Calculated properties

L12 NaPb3, (111)-oriented surface, 14.0 Å thin film | revPBE+D3(BJ) | work function 3.6 eV
Co4SiGe3 (Cm, no. 8), (010)-oriented surface, 3.6 Å thin film | DFT (r2SCAN) | DOS near E_F (about ±0.2 eV) 0.736 states/eV per atom
GeSiO4 (Pmn21, no. 31), (100)-oriented surface, 4.2 Å thin film | DFT (PBE) (remark: doubtful: it includes the strain energy of another functional's geometry) | surface energy γ 2.0 J/m2
GaAl4As5 (Imm2) | DFT (LDA) | unit-cell edge length a 3.991 Å | lattice parameter b 19.94 Å | c-axis length 5.634 Å
WS2 (P63/mmc, no. 194) | GFN1-xTB (tight binding) | theoretical max. energy gap near E_F 1.847 eV | theoretical E_gap (HOMO-LUMO) 1.847 eV [measured: band gap = 1.35 eV (layer-type)]
MgCdSSe (P3m1) | HSE03 | theoretical max. energy gap near E_F 2.232 eV | theoretical E_gap (HOMO-LUMO) 2.232 eV
TiMoN2 (P3m1, no. 156) | DFT (PBE) | ΔH_f -1.0 eV per atom
Ru4IrCu3Al6 (Amm2, no. 38), Ga_Al (site 3 of 6), dopant: Ga, 8.33% | DFT (LDA) | DOS near E_F (about ±0.4 eV) 0.500 states/eV per atom
LaTaN2F2 (Cmc21, no. 36) | SevenNet-l3i5 (machine-learned potential) | ΔH_f -2.2 eV per atom
Ga2TeSe (R3m, no. 160), (0001) biaxial strain ε_∥ = -1%, ordered-cell indexing | r²SCAN+D3(BJ) | theoretical max. energy gap near E_F 0.725 eV | theoretical E_gap (HOMO-LUMO) 0.725 eV [measured: GaTe0.5Se0.5 (alloy, monoclinic, C2/m): band gap = 1.8 eV (nanostructure, photoluminescence)]
CsRbSnBr6 (F-43m, no. 216), neutral V_Rb, 36-atom simulation cell | DFT (PBEsol) | average outward movement of the atoms coordinating the defect site 0.075 Å | maximum host-atom displacement 0.077 Å
Si2CGe (Pmn21, no. 31), (100)-oriented surface, 5.0 Å thin film | DFT (r2SCAN) | theoretical band gap E_g 0.0 eV
Bi4Sb2Se3Te6 (Cm, no. 8), 2D sheet, 1L | PBE+D3(BJ) | electron effective mass m* 0.10 m₀
Bi2Sb4Se3Te6, sheet | AM05 | EA 4.3 eV
herzenbergite (SnS), (010)-oriented surface, 6.0 Å thin film | DFT (LDA) (remark: doubtful) | surface energy γ 0.6 J/m2
WMoS4, vanadium-for-Mo substitution in a sheet, doped with 25% vanadium, biaxially strained in-plane by +2% | SCAN | work function 5.9 eV